compound & symmetry & system & method & remark & result & lab value \\
\hline
LaTiO3 & R-3c & - & PBE & - & average volume per atom 12 A^3/atom & LaTiO3 (Pm-3m): volume = 12.05 Å³/atom (diffraction) \\
Ni2FeCr3O8 & R3m & - & r²SCAN+U & - & calculated band gap 1.7 eV & - \\
orthorhombic Zr$_3$Be$_5$Zn & #38 & - & r2SCAN & - & average volume per atom 14 A^3/atom & - \\
CsLi3(N3)4 & P-4 & - & r2SCAN & - & calculated density 1.93 g/cm^3; formation energy with respect to competing phases 120 meV atom⁻¹; atomisation energy per atom 4.02 eV per atom & - \\
rhombohedral Ti$_3$Mo$_3$Si$_2$ & #155 & - & PBE & - & calculated density 6.76 g/cm^3; formation energy with respect to competing phases 45 meV atom⁻¹; atomisation energy per atom 5.96 eV per atom; DOS at the Fermi level 1.10 per eV per atom & - \\
Rb2KFeF5 & P-421m & - & r²SCAN+U & - & enthalpy of formation -2.8 eV per atom & - \\
triclinic Bi$_2$Si$_2$O$_7$ & #2 & - & r2SCAN & - & average volume per atom 14 A^3/atom & - \\
GdMgAlTiO6 & Pc & - & r²SCAN+U & the magnetic order is undecided & magnetic moment 0.7 μ_B/atom & - \\
Mn5Ge3C & P63/mcm & - & PBE & - & calculated density 7.65 g/cm^3; formation energy with respect to competing phases 58 meV atom⁻¹; atomisation energy per atom 4.34 eV per atom; DOS at the Fermi level 0.60 per eV per atom & - \\
monoclinic PmBiO$_3$ & #5 & - & r2SCAN & 4f moments left out & magnetic moment 0.0 μ_B/atom & - \\
YbGaGe & P63/mmc & - & r2SCAN & - & magnetic moment 0.0 μ_B/atom & - \\
tetragonal PmRu$_2$P$_2$ & #139 & - & r2SCAN & 4f moments left out & magnetic moment 0.0 μ_B/atom & - \\
triclinic Sr$_2$PO$_3$F$_3$ & #1 & - & r2SCAN & - & average volume per atom 14 A^3/atom & - \\
Sr3H5 & P63/mcm & no spin & r2SCAN & - & calculated band gap 0.0 eV & - \\
tetragonal Co$_7$Ni & #129 & - & r2SCAN & - & maximum atomic magnetic moment μ$_{max}$ 2.00 Bohr magnetons; magnetization 1.84 T; spin polarization ratio at the Fermi energy (absolute value) 62 %; energy gain of the FM state over the most stable alternative spin configuration 8 meV per magnetic atom & - \\
tetragonal NaV$_2$F$_6$ & #136 & - & r²SCAN+U & - & maximum atomic magnetic moment μ$_{max}$ 2.11 Bohr magnetons; magnetization 0.52 T; energy gain of the FM state over the most stable alternative spin configuration 8 meV per magnetic atom & - \\
orthorhombic KMnFeTe$_3$ & #63 & - & r2SCAN & - & average volume per atom 30 A^3/atom & - \\
tetragonal CaAgN & #139 & - & r²SCAN+rVV10 & - & enthalpy of formation -0.5 eV per atom & - \\
tetragonal Ca$_7$Fe$_2$O$_{10}$ & #139 & - & r²SCAN+U & - & calculated smallest direct gap 2.41 eV & - \\
tetragonal U$_2$SbN$_2$ & #139 & - & r2SCAN & - & magnetic moment 0.6 μ_B/atom & - \\
orthorhombic K$_2$PdBi$_2$ & #63 & - & PBE & - & average volume per atom 36 A^3/atom & - \\
monoclinic MnCrCl$_6$ & #5 & - & r²SCAN+U & - & calculated density 2.74 g/cm^3; formation energy with respect to competing phases 12 meV atom⁻¹ & - \\
orthorhombic LuAgTeSe & #19 & - & r²SCAN+D4 & - & calculated density 7.81 g/cm^3; formation energy with respect to competing phases 77 meV atom⁻¹ & - \\
monoclinic diiron trioxide & #12 & - & r²SCAN+U & - & enthalpy of formation -1.7 eV per atom & Fe2O3 (hematite, R-3c): formation enthalpy = -196.5 kcal/mol (298 K) \\